PET-MAD-S 1.6 (machine-learned potential) predicts that TlPbI3 (Pm-3m) has an average volume per atom of 49.1 Å³/atom. When TlPbI3 (Cmcm) is measured, the volume is 40.81 Å³/atom (diffraction).
PET-MAD-S 1.6 (machine-learned potential) gives TiVSi2 (Cmmm) (at 8 GPa) an average volume per atom of 12.9 Å³/atom.
RPBE gives Ga₃N₂P (P3m1, trigonal) an average volume per atom of 15.1 Å³/atom.
PET-MAD-S 1.6 (machine-learned potential) gives cubic SrHfO3 (Pm-3m) an average volume per atom of 13.9 Å³/atom.
PBE+U predicts that Cu₃Mn₂VO₆ (Cm, monoclinic) has an average volume per atom of 12.1 Å³/atom.
LDA predicts that AlBN₂ (R3m, rhombohedral) has an average volume per atom of 8.0 Å³/atom.
SevenNet-l3i5 (machine-learned potential) gives Pb2OF5 (C2/m) an average volume per atom of 17.0 Å³/atom.
LDA gives Al₃Bi₃N₈ (P6̄, hexagonal) (P = 15 GPa) an average volume per atom of 12.8 Å³/atom.
PET-MAD-S 1.6 (machine-learned potential) gives LiRhIn2 (Fm-3m) an average volume per atom of 16.8 Å³/atom.
CHGNet 0.3.0+D3(BJ) (machine-learned potential) predicts that Cd₇HgS₈ (Cm, monoclinic) (biaxial ε_∥ = -2%, (010) plane) has an average volume per atom of 25.1 Å³/atom.
rev-vdW-DF2 predicts that GaScN2 (P4/mmm) has an average volume per atom of 10.7 Å³/atom.
PBE+D4 predicts that GaAlAs₂ (Pmc2₁, orthorhombic) has an average volume per atom of 22.8 Å³/atom.
LDA predicts that cubic PbZrO₃ has an average volume per atom of 13.9 Å³/atom. Experiment gives PbZrO3 (Pbam) a volume of 14.27 Å³/atom (100 K, diffraction).
PBE+D3(BJ) gives Hg₂OI (C2/c, monoclinic) (-0.8% [100] uniaxial strain) an average volume per atom of 25.8 Å³/atom. As measured, unstrained Hg2OI (C2/c) has a volume of 25.21 Å³/atom (diffraction).
r²SCAN+D3(BJ) predicts that Au₂HgSiTe₄ (I4̄2m, tetragonal) has an average volume per atom of 30.4 Å³/atom.
PET-OMAD-S (machine-learned potential) predicts that Ga₆InAlN₈ (P4̄2m, tetragonal) (biaxial ε_∥ = +0.5%, (001) plane) has an average volume per atom of 11.8 Å³/atom.